formula; symmetry; system; theory; remark; result; lab value
MoSn3As6; No. 4; nonmagnetic calculation; r2SCAN+rVV10; -; energy of formation -0.08 eV per atom; -
SrSc3As3; No. 12; compare: mixture; BEEF-vdW; -; "formation energy in BEEF-vdW -1.178 eV per atom; spread of the formation energy over BEEF-vdW's ensemble 0.159 eV per atom; spread of the energy above the mixture of its competing phases 17 meV per atom; share of the ensemble in which it lies below the mixture of its competing phases 4 %"; -
La7B; P-31m; -; r²SCAN; -; energy of formation -0.08 eV per atom; -
antimony arsenide; No. 166; -; r2SCAN+rVV10; -; volume 26.2 Å³ per atom; -
CoCrZrO5; No. 14; -; r2SCAN+U; the magnetic order is undecided; net moment 0.38 μB per atom; -
MnCr2VTe6; P-31m; -; r²SCAN; -; volume 25.3 Å³ per atom; -
Y2CoSe2F4; No. 156; -; r2SCAN+rVV10; -; "density 5.53 g/cm³; energy above competing phases 35 meV/atom; cohesive energy 5.64 eV/atom; states at Fermi level 0.06 per eV per atom"; -
Ru3O4; C2/m; -; r²SCAN; -; calculated least direct gap 0.46 eV; -
Al2SiO5; No. 9; -; an optimally tuned hybrid; -; calculated band gap 9.73 eV; Al2SiO5 (Pnma): band gap 9.1 eV (single crystal, XPS valence edge plus core-level electron energy loss onset)
thiospinel CuTi2S4; Fd-3m; -; r²SCAN; -; bulk modulus 100 GPa; -
CuGa5O8; P21/m; no spin; r²SCAN; -; energy of formation -1.88 eV per atom; -
ZnFe2Te4; I-4; start: r²SCAN; spin-polarised G₀W₀@r2SCAN; -; margin from the conduction edge up to the lowest empty d level by G0W0 from r2SCAN 0.00 eV; -
MnFeSi5; No. 74; -; r²SCAN; -; energy of formation -0.16 eV per atom; -
NaFe3O5; Pnnm; -; r2SCAN+U; -; net moment 0.00 μB per atom; -
Cs4NaPbNS3; C2/m; -; r²SCAN; -; calculated band gap 0.73 eV; -
CaGd4Y11Ru4I20; No. 1; -; r²SCAN; the magnetic order is undecided; "largest atomic moment 7.05 μB; magnetisation 0.12 T; lead of parallel spins over the best other order -5.4 meV per magnetic atom"; -
Cr5Si3; I4/mcm; (110) surface; r²SCAN; -; work function 4.84 eV; -
TiMnRu2Si2; No. 164; (01-12) surface, nonmagnetic calculation; GGA-PBEsol; -; work function 4.72 eV; -
MnIrSi; Pnma; (111) surface; r²SCAN; -; work function 4.52 eV; -
ScNi2Al2Si; P6/mmm; -; r²SCAN; -; "density 4.76 g/cm³; energy above competing phases 99 meV/atom; cohesive energy 4.85 eV/atom; states at Fermi level 0.43 per eV per atom"; -
SrZnSn5; P1; -; r²SCAN; -; volume 32.2 Å³ per atom; -
Cr2SnGe; Pmc21; -; r²SCAN; -; "largest atomic moment 3.36 μB; magnetisation 0.00 T; size of the spin polarisation at Fermi level 0.00 %; lead of parallel spins over the best other order -138 meV per magnetic atom"; -
V8ReGe; No. 10; (001) surface; GGA-PBEsol; -; surface energy 2.63 J/m²; -
BaY2Mg2C3; P4/mmm; -; r²SCAN; -; "density 3.97 g/cm³; energy above competing phases 177 meV/atom; cohesive energy 4.72 eV/atom; states at Fermi level 0.45 per eV per atom"; -
ZnGaSnSb3; No. 107; -; r2SCAN+rVV10; -; volume 24.8 Å³ per atom; -
HfSb; P213; -; GGA-PBEsol; -; energy of formation -0.62 eV per atom; -
cubic perovskite sodium antimonate; -; (210) surface; r²SCAN; may be polar; surface energy 1.42 J/m²; -
cubic Mn3B7O13I boracite; -; -; r2SCAN+U; -; "shear modulus 89 GPa; Young's modulus 226 GPa"; -
Sr2FeAlO5; No. 46; -; r2SCAN+U; -; "largest atomic moment 3.92 μB; magnetisation 0.00 T; lead of parallel spins over the best other order -197 meV per magnetic atom"; -
ZrVSbO7; No. 13; -; r2SCAN+rVV10; -; "density 4.58 g/cm³; energy above competing phases 2 meV/atom; cohesive energy 5.91 eV/atom"; -
LaMn3AlN4; No. 10; -; r²SCAN; -; calculated band gap 0.00 eV; -
Y2Cr2S5; No. 2; -; r2SCAN+rVV10; -; energy of formation -1.71 eV per atom; -